DFT results

crystal  system  method  calculated VBM–CBM gap [eV]  measured
CdI2-type HfS<sub>2</sub>  2D form, N = 5 layers  LDA  0.8  bulk HfS2 (1T layered, P-3m1): band gap 2.0 eV